GGA-PBEsol predicts that B1 scandium monosulfide has a density of states N(E) averaged over approximately EF ± 0.4 eV of 0.488 states/eV per atom.
r²SCAN gives zinc-blende ZnS (space group F-43m) (at 1.5 GPa) an effective mass of electrons of 0.20 m₀. Experimentally, ZnS (cubic, F-43m) at ambient pressure has an electron mass of 0.34 m_e.
r²SCAN gives Lu (space group P63/mmc) a density of states N(E) averaged over approximately EF ± 0.2 eV of 1.662 states/eV per atom and an average vF of 3.009 10⁵ m/s.
GGA-PBEsol gives ZrTi₃N₄ (space group No. 221) a longitudinal sound speed in the polycrystalline material of 9.412 km s⁻¹, a polycrystalline transverse sound velocity of 5.551 km s⁻¹ and a θD^el of 848.6 K.
GFN1-xTB (tight binding) gives zincblende aluminum phosphide (space group No. 216) (+2% (001) biaxial strain) an E_strained − E_unstrained of 5.025 meV per atom and a mean biaxial stress (tension positive) of 1.827 GPa.
MS2 predicts that BiIn2 (space group Fm-3m) (on the lattice of AuIn2) (remark: doubtful) has a density of states N(E) averaged over approximately EF ± 0.2 eV of 0.553 states/eV per atom.
GGA-PBEsol predicts that Rb₂PtC₂ (space group No. 164) has a theoretical electronic band gap of 1.0 eV.
GGA-PBEsol gives lithium metal (space group No. 229) (-0.8% (001) biaxial strain) a resistivity–mean free path product in the basal plane of 9.425 10⁻¹⁶ Ω m², a ρλ figure of merit for c-axis transport of 9.446 10⁻¹⁶ Ω m², an E_strained − E_unstrained of -0.083 meV per atom and a mean biaxial stress (tension positive) of 0.045 GPa.
GGA-PBEsol predicts that KZnAs (space group P63/mmc) has an a-axis lattice constant of 4.197 Å, a length of lattice vector c of 10.16 Å, a density of 3.844 g/cc, a mean nearest-neighbour distance of 2.786 Å, a minimum first-shell distance around As of 2.423 Å and a longest As–X distance (X = first-shell neighbor) of 2.423 Å. Experimentally, it has a = 4.23, c = 10.234 Å (diffraction).
GGA-PBEsol gives hexagonal rhenium diboride a density of states N(E) averaged over approximately EF ± 0.2 eV of 0.211 states/eV per atom, a Drude ħω_p (rms average over x, y and z) of 6.128 eV, a Drude plasma frequency for light polarized in the basal plane of 4.575 eV, a c-axis Drude plasma frequency of 8.415 eV, an orientationally averaged ρλ figure of merit of 10.84 10⁻¹⁶ Ω m² and a resistivity–mean free path product in the basal plane of 17.16 10⁻¹⁶ Ω m².
HSEsol predicts that SrMg₂As₂ (space group No. 164) has a theoretical electronic band gap of 1.9 eV.
PW91 gives wurtzite CdS (space group P63mc) a theoretical minimum direct band gap of 1.186 eV. Measurements on it find a band gap of 2.4 eV (295 K).